r²SCAN gives Lu$_{2}$CN$_{2}$O$_{2}$ in P$\bar{3}$m1 a formation energy of -2.39 eV/atom.
HSE06+BSE gives sinoite (Si$_{2}$N$_{2}$O) (-4.5% biaxial strain in the (010) plane, other dimensions held) a binding energy of the lowest direct exciton of 0.614 eV, an energy of the lowest bright exciton of 6.962 eV and a refractive index at 589 nm with excitons of 1.918. As measured, unstrained Si2N2O (Cmc21) has a refractive index of 1.855 (at 589 nm, middle principal value).
TM predicts that MgPb$_{2}$Sn$_{2}$S$_{5}$ in Imm2 has a formation energy of -0.70 eV/atom.
PET-OMat-S (machine-learned potential) gives Cd$_{5}$HgSe$_{6}$ in P31m a formation energy of -0.55 eV/atom.
LDA predicts that HgCd3O4 in Pmmm (+3% uniaxial strain along [010]) (remark: without LO-TO splitting) has a highest zone-center phonon frequency of 415 cm-1.
AM05 predicts that Ti$_{3}$Zn$_{2}$Ga in P4/mmm (-0.75% biaxial strain in the (001) plane) has a volume of 14.8 Å³/atom.
TM predicts that RhPd in P$\bar{6}$m2 (on the lattice of PtPd) has a net magnetic moment of 0.53 μB/atom.
PET-OMat-S (machine-learned potential) gives Ta$_{3}$Cu$_{2}$ in I4/mmm a lowest optical phonon at the zone centre (negative if imaginary) of 91.60 cm⁻¹.
r²SCAN predicts that TiNbP$_{2}$ in P$\bar{3}$m1 (remark: without LO-TO splitting) has a highest zone-center phonon frequency of 391 cm-1.
EAM (force field) gives Ti$_{3}$Cu$_{2}$ in I4/mmm (at 4 GPa) (remark: without LO-TO splitting) a highest zone-center phonon frequency of 303 cm-1.
PET-MAD-S 1.6 (machine-learned potential) predicts that Cu$_{2}$Al$_{2}$Te$_{2}$SeS in P1 has a bulk modulus of 62 GPa.
r²SCAN predicts that Cs2GeCl5I in I4mm (+0.75% biaxial strain in the (110) plane) has a lattice constant a of 7.711 Å, a lattice constant c of 10.18 Å, a density of 3.526 g/cm³, a mean distance to the nearest neighbour of 2.680 Å, a shortest distance from Cl to its first shell of neighbours of 2.294 Å and a longest distance from Cl to its first shell of neighbours of 2.335 Å.
r2SCAN+D3(BJ) predicts that InAl2P2As in I-4m2 has a calculated smallest direct gap of 2.129 eV.
GGA-PBEsol predicts that NaAlI$_{4}$ in I$\bar{4}$ has a shear modulus (Hill average) of 0.81 GPa, a Young's modulus (Hill average) of 2.29 GPa, an elastic constant C11 of 5.43 GPa, an elastic constant C12 of 3.48 GPa and an elastic constant C13 of 4.80 GPa.
r²SCAN gives SrCa$_{3}$Au$_{4}$As$_{4}$ in C2/m a formation energy of -1.01 eV/atom.
HSE gives HfRu$_{2}$Ge in Fm$\bar{3}$m a calculated smallest direct gap of 0.584 eV.
HSE gives Rb$_{2}$RuClBr$_{5}$ in I4mm (on the lattice of Cs2RuClBr5) (remark: doubtful) a calculated band gap of 1.62 eV.
r2SCAN+SOC gives ScHfTi$_{2}$Sb$_{2}$ in I4mm a calculated band gap of 0.00 eV.
LDA gives CdHgZn$_{2}$Se$_{4}$ in P$\bar{4}$2m (+4.5% shear strain between [110] and [001]) (remark: doubtful: the gap is so narrow that the bands may be crossed or inverted) a calculated band gap of 0.09 eV.
BEEF-vdW predicts that MgSe in P4$_{2}$/mnm has a volume of 28.3 Å³/atom.
HSE predicts that ordered Mg$_{0.8}$Zn$_{0.2}$Se in I$\bar{4}$m2 (remark: doubtful: it includes the strain energy of another functional's geometry) has a formation energy of -1.30 eV/atom.
LDA predicts that La$_{6}$Sb$_{3}$Se$_{2}$S in C2/m has a volume of 29.7 Å³/atom.
HSE gives Co$_{4}$HfNbSi$_{4}$ in Cmmm a longitudinal speed of sound in a polycrystal of 7.012 km/s, a transverse speed of sound in a polycrystal of 4.058 km/s and an elastic Debye temperature of 575.2 K.
r²SCAN predicts that Cu$_{4}$TiTe$_{4}$ in I$\bar{4}$2m has a mean electron effective mass of 0.81 m_e.
GGA-PBEsol gives In$_{2}$SbGaAlAs$_{5}$ in Cm a highest zone-centre vibration of the computed cell of 341.6 cm⁻¹.
GGA-PBEsol gives Ti2SnN in R3m a density of states within about 0.2 eV of the Fermi level of 0.612 states/eV per atom, a mean Fermi velocity of 3.611 10⁵ m/s, a shear modulus (Hill average) of 85.18 GPa, a Young's modulus (Hill average) of 217.1 GPa, an elastic constant C11 of 259.7 GPa and an elastic constant C12 of 102.6 GPa.
GGA-PBEsol gives Y2ZrZn in P4mm a formation energy of -0.10 eV/atom.
BEEF-vdW gives Nb$_{4}$AlC$_{2}$As in P$\bar{6}$m2 a density of states within about 0.2 eV of the Fermi level of 0.393 states/eV per atom.
GGA-PBEsol predicts that Ca$_{6}$ZrSe$_{8}$ in Fm$\bar{3}$m (+2.4% biaxial strain in the (111) plane) has a volume of 27.1 Å³/atom.
GGA-PBEsol gives Mg3SSe2 in Immm a formation energy of -1.33 eV/atom.
HISS predicts that GdVO4 in P4/nbm (-2% uniaxial strain along [110]) has a net magnetic moment of 1.17 μB/atom.
PET-MAD-S 1.6 (machine-learned potential) gives BaPb$_{4}$SnS$_{6}$ in C2/m a bulk modulus of 49 GPa.